Computed values

compound & space group & system & functional & calculated minimum vertical band gap [eV] & expt. \\
\hline
orthorhombic ordered Ga$_{0.2}$Al$_{0.8}$P & Imm2, orthorhombic & +1% uniaxial strain along [010], other dimensions held & PBE0@PBE & 2.935 & - \\
trigonal W$_{2}$Mo$_{2}$S$_{3}$Se$_{5}$ & P3m1, trigonal & - & GFN1-xTB (tight binding) & 0.803 & - \\
1T-ZrSe$_{2}$ & P$\bar{3}$m1, trigonal & - & LDA (VWN) & 0.971 & smallest direct gap 1.61 eV \\
hexagonal ordered W$_{0.25}$Mo$_{0.75}$Se$_{2}$ & P$\bar{6}$m2, hexagonal & - & HSEsol & 1.683 & - \\